| Formula | Symmetry | Case | Functional | Remark | Result | measured |
|---|---|---|---|---|---|---|
| IrLaSi3 | I4mm | - | optB86b-vdW+U | - | cell volume per atom 18.1 Å³/atom | volume 18.04 Å³/atom (diffraction) |
| Nb2HfN | P4/nmm | - | DFT-r2SCAN | - | DOS within ~0.2 eV of E_F 0.770 states/eV per atom | - |
| AuPtNb2 | I4/mmm | - | DFT (LDA) | - | DOS within ~0.2 eV of E_F 0.699 states/eV per atom; average electron speed at the Fermi level 5.432 10⁵ m/s | - |
| ordered Ta0.5Nb0.5N | Pmm2 | - | DFT-PBEsol | - | lowest optical-branch frequency at the BZ center (negative for an imaginary mode) 125.8 cm-1 | - |
| ordered GeAs0.25P0.75 | I4mm | at 9 GPa | DFT (LDA) | - | DOS within ~0.2 eV of E_F 0.201 states/eV per atom | - |
| Ca2Si3GeO10 | P-1 | - | DFT-PBEsol | - | calculated band-gap energy 4.20 eV | - |
| BeMn2O8 | P-3m1 | - | rVV10 | doubtful | hole eff. mass (directional harmonic avg.) 1.971 m_0 | - |
| TiAg2BeS4 | I-42m | - | DFT-r2SCAN | without LO-TO splitting | maximum zone-center phonon frequency (no LO-TO splitting) 475 cm-1 | - |
| NbAg3S2TeSe | Cm | - | DFT-r2SCAN | - | hole eff. mass (directional harmonic avg.) 0.636 m_0; highest Γ-point phonon frequency of the simulation cell 392.2 cm-1; ΔE_mix vs. Cmm2 Ag3NbS2Se2 and Cmm2 Ag3NbS2Te2 -3.349 meV per atom | - |
| InAgCl4 | I-4 | at 3 GPa | PET-MAD-S 1.6 (machine-learned potential) | - | lowest optical-branch frequency at the BZ center (negative for an imaginary mode) 38.09 cm-1 | - |
| AlPdTa | I4mm | - | DFT-HSE06 | without LO-TO splitting | maximum zone-center phonon frequency (no LO-TO splitting) 345 cm-1 | - |
| AgCu3ScMg | R3m | - | r2SCAN+D3(BJ)-ATM+SOC | - | formation enthalpy -0.17 eV per atom | - |